DFT results

With r2SCAN, at 300 K with vibrations, we obtain for rhombohedral B₂₁O₂₄N₅ (R32, #155) an equilibrium volume at 300 K (r2SCAN + phonons) of 17.09 Å³/atom. With r2SCAN, at 300 K with vibrations, we obtain for chalcopyrite-type LiPN₂ an equilibrium volume at 300 K (r2SCAN + phonons) of 9.43 Å³/atom. In experiments on it, the volume is 9.31 Å³/atom (diffraction). Calculations on rhombohedral BeGa₂O₄ (R-3, #148) with r2SCAN, at 300 K with vibrations yield an equilibrium volume at 300 K (r2SCAN + phonons) of 11.20 Å³/atom. With r2SCAN, at 300 K with vibrations, we obtain for SmNbO4 (C2/c) an equilibrium volume at 300 K (r2SCAN + phonons) of 13.12 Å³/atom.